Crystal; Symmetry; Case; Theory; Remark; Result; measured
MoBa3O6; No. 12; -; HSE06 hybrid DFT; -; "calculated lowest direct bandgap 3.765 eV; optical transition energy (median) 8.496 eV"; -
Zn5Cd3S6Te2; No. 156; -1.6% (0001) biaxial strain; r2SCAN meta-GGA; -; calculated lowest direct bandgap 0.602 eV; -
SrCu6F8; R-3; +1.5% biaxial strain in the (0001) plane; HSE06 hybrid DFT; -; calculated lowest direct bandgap 1.986 eV; -
rhombohedral AlLaO3; -; -; HSE06 hybrid DFT; -; "calculated lowest direct bandgap 5.371 eV; optical transition energy (median) 10.69 eV"; band gap = 5.6 eV (perovskite)
C6H6ClN; No. 11; -; r2SCAN+D4; -; calculated lowest direct bandgap 4.065 eV; -
tetragonal CHN; I4mm; at 1 GPa; M05-2X; -; calculated lowest direct bandgap 11.76 eV; -
Rb4SiO4; No. 2; ε_[100] = -1%, uniaxial; DFT (PBEsol); -; calculated lowest direct bandgap 2.807 eV; -
ScSbSe3; No. 11; (001) biaxial strain, ε∥ = +1.6%, ε⊥ = 0; HSE06+D3; -; "calculated lowest direct bandgap 1.568 eV; direction-averaged hole mass mh (harmonic mean) 0.667 m0; elastic strain energy 4.024 meV/atom; avg. in-plane stress (+ = tension) 1.534 GPa"; -
GaP; R-3m; +4.5% shear strain between [11-20] and [1-100]; LDA (VWN); -; calculated lowest direct bandgap 0.887 eV; unstrained GaP (F-43m): smallest direct gap = 2.88 eV (0 K)
Li2InBS4; I-4; -; HSE06 hybrid DFT; -; calculated lowest direct bandgap 4.189 eV; -
ZnFr4P2; No. 166; -; DFT (PBEsol); -; calculated lowest direct bandgap 0.779 eV; -
Al2PAs; No. 31; -; GW (G0W0@HSE06); -; calculated lowest direct bandgap 2.483 eV; -
InCuGeS4; No. 82; -; r2SCAN meta-GGA; -; calculated lowest direct bandgap 1.592 eV; -
SnSeO; No. 144; (0001) biaxial strain, ε∥ = +1%, ε⊥ = 0; DFT (PBEsol); -; calculated lowest direct bandgap 1.235 eV; -
PdGeSe4; No. 10; -; HSE06+D3(BJ); doubtful; calculated lowest direct bandgap 0.671 eV; -
Sc2Te3; No. 70; at p = 1.5 GPa; HSE06 hybrid DFT; -; calculated lowest direct bandgap 0.501 eV; -
rock-salt CdO; -; +2% (001) biaxial strain; HSE06 hybrid DFT; doubtful; calculated lowest direct bandgap 2.008 eV; unstrained CdO (Fm-3m): smallest direct gap = 2.35 eV (295 K)
C6H6INO; No. 4; -; HSE06+D3; -; calculated lowest direct bandgap 4.648 eV; -
TlNO2; P3121; -; HSE06 hybrid DFT; -; calculated lowest direct bandgap 3.253 eV; -
thiourea (CH4N2S); Pnma; at 3 GPa; HSE06+D3; -; calculated lowest direct bandgap 4.383 eV; -
Ca2TiO4; I4/mmm; -; HSE03; -; calculated lowest direct bandgap 3.537 eV; -
Hf2SSe3; No. 156; -1% (0001) biaxial strain; GW (G0W0@PBE); -; calculated lowest direct bandgap 2.076 eV; unstrained Hf2SSe3 (alloy, P-3m1): band gap = 1.35 eV (300 K, optical absorption edge)
body-centered tetragonal NbO2; No. 88; -; HSE06 hybrid DFT; -; calculated lowest direct bandgap 1.594 eV; -
Zn4Sn2S3Se3; Cm; -; GW (G0W0@PBEsol); -; calculated lowest direct bandgap 1.996 eV; -